Computed values

With r2SCAN meta-GGA, we obtain for RbNaPbO₃ [C2/c, no. 15] a crystallographic density D_x of 5.83 g/cc, a decomposition energy (negative if stable) of 31 meV per atom and a cohesive energy of 3.57 eV/atom.
With a calculation of effective masses (r2SCAN on HSE06's structure, without spin-orbit coupling), we obtain for In₂SnO₅ [Cmcm, no. 63] a splitting between the top two valence bands at the VBM of 0.17 eV.
Calculations on wurtzite GaAs [P63mc] with HSE06+D3 yield a computed electronic band gap of 1.52 eV. Experimentally, GaAs (sphalerite, F-43m) has a band gap of 1.43 eV (at Γ).
With r2SCAN+U, we obtain for Y₇Mn₈VTe₈O₄₈ [P1̄, no. 2] a volume per atom of 12.2 Å3/atom.
With r2SCAN0, we obtain for Be₃₁FeO₃₂ [Fmm2, no. 42] an enthalpy of formation of -2.96 eV/atom.
Calculations on Ba₁₆Sn₇SiS₃₂ [P1, no. 1] with r2SCAN meta-GGA yield an electronic part of the relative permittivity at the r²SCAN level of 4.92.
Calculations on LaSI [Pbca] with r2SCAN meta-GGA yield a crystallographic density D_x of 5.08 g/cc, a decomposition energy (negative if stable) of 20 meV per atom and a cohesive energy of 4.92 eV/atom. Measurements on it find a density of 5.18 g/cm³ (orthorhombic, X-ray density).
With r2SCAN meta-GGA, we obtain for the SrRhPtSn₂ (001) surface [P4/nmm, no. 129] a surface energy γ of 1.04 J/m^2.
Calculations on a Sᵢ center in ordered Cd₀.₂₅Zn₀.₇₅Se [P4̄3m, no. 215] with the study of a defect (r2SCAN, against HSE06's band edges) yield a defect formation energy at mid-gap under the most favorable growth conditions of 2.01 eV and an interstitial formation energy at mid-gap (elemental reference) of 1.75 eV.
Calculations on a Cu_{Cd} center in MgCd₂ZnSe₄ [I4̄, no. 82] with r2SCAN+rVV10, against HSE06's band edges yield an acceptor charge transition level referenced to the VBM of 1.34 eV and a depth of the deepest CTL from the closest band edge of 0.89 eV.
Calculations on AgGe₂Si₂₁O₄₈ [P1, no. 1] with r2SCAN meta-GGA yield a bulk modulus of 39 GPa.
With QSGW with the vertex, we obtain for tetrarooseveltite (BiAsO₄) a bandgap E_g (QSGW + vertex) of 5.44 eV and a vertex-corrected QSGW direct band gap of 5.59 eV.
Calculations on AuBr₃ [P2₁/c, no. 14] with r2SCAN+rVV10 yield a volume per atom of 29.7 Å3/atom. Experiment gives it a volume of 30.66 Å³/atom (diffraction).
With HSE06 hybrid DFT, we obtain for Ga₄SnSb₂Te [I4̄, no. 82] a computed min. direct gap of 0.70 eV and a computed E_g (with SOC) of 0.47 eV.
With RPBE, we obtain for SrCu₄Si [Cmmm, no. 65] (remark: +0.25 eV and +0.23 eV on other faces) a N adsorption energy (RPBE) of -0.16 eV.
Calculations on the (01-15) surface of MnCo2Ga4 [R-3m] with r2SCAN meta-GGA (remark: on (01−15), N next to Ga, H to Co and Mn) yield a r2SCAN dissociative adsorption energy of NH₃ (adjacent fragments) of 0.08 eV.